Young's modulus, by material and method

C40 VSi2: calculated: PBEsol 367 GPa; r²SCAN 379 GPa; r²SCAN+rVV10 384 GPa; LDA 384.3 GPa; PBE 347 GPa | measured: 331 GPa
orthorhombic SrZrO3 (Pnma): calculated: r²SCAN+rVV10 229 GPa; r²SCAN 227 GPa; MACE-MPA-0 (machine-learned potential) 206.7 GPa; PBEsol 220 GPa; rigid-ion Morse (force field) 223.9 GPa | measured: 169.5 GPa (perovskite, ceramic, pressureless sintered, nanoindentation); 170 GPa (perovskite)
BaFe12O19 (P63/mmc): calculated: r²SCAN+U 212 GPa | measured: 152 GPa (298 K, isotropic material); 180 GPa (ceramic, 296 K, sintered magnet)
face-centered cubic Pt: calculated: TPSS 167.4 GPa; r²SCAN 148.2 GPa; r²SCAN+D4 150 GPa; PBE 155 GPa; PBEsol 185.2 GPa | measured: 173 GPa (fcc); 170 GPa (fcc)
alpha-quartz SiO2 (P3121): calculated: PBE 89.51 GPa; MACE-MPA-0 (machine-learned potential) 90.66 GPa; r²SCAN 96 GPa; PET-OMAD-S (machine-learned potential) 85.75 GPa; PBEsol 80.65 GPa | measured: 95.6 GPa (single crystal, Hill average of measured single-crystal constants)
KNO3 phase IV (Pnma): calculated: r²SCAN 32.4 GPa | measured: 18.9 GPa
fluorite-type BaF2: calculated: PBE0 67.4 GPa; HSE06 67 GPa; PBEsol 68.36 GPa; r²SCANh 68.4 GPa; optB88-vdW 64.8 GPa | measured: 65.3 GPa (single crystal, in the (111) plane, from single-crystal elastic compliances)
zircon-type LuPO4: calculated: PBE 174 GPa; LDA 204 GPa; PBE0 189 GPa; r²SCAN 197 GPa; HSE06 188 GPa | measured: 192.1 GPa (Hill average of elastic constants measured by Brillouin scattering)